Calculated properties

[HSEsol] Cu₂TlGaSe₄ in I4̄2m: V/N = 23 Å³/atom
[DFT (PBEsol)] La2FeCoO6 in R-3: V/N = 11 Å³/atom
[PBEsol+D3(BJ)] CdP₂ in Pna2₁: V/N = 22 Å³/atom [measured: volume 23.07 Å³/atom (diffraction)]
[hybrid DFT (HSE06)] Ta₂NbCN₂ in Pm: V/N = 12 Å³/atom
[hybrid DFT (HSE06)] Cu₅Sn in C2/m: V/N = 14 Å³/atom
[DFT (PBEsol)] MnP-type PtGe, under biaxial strain of -1.5% in the (100) plane: V/N = 16 Å³/atom [measured: unstrained PtGe (Pnma): volume 16.08 Å³/atom (diffraction)]
[r²SCAN-L] HfTi₅N₆ in P6̄m2: V/N = 10 Å³/atom
[DFT (LDA)] WTiGe₂ in P6̄m2: V/N = 15 Å³/atom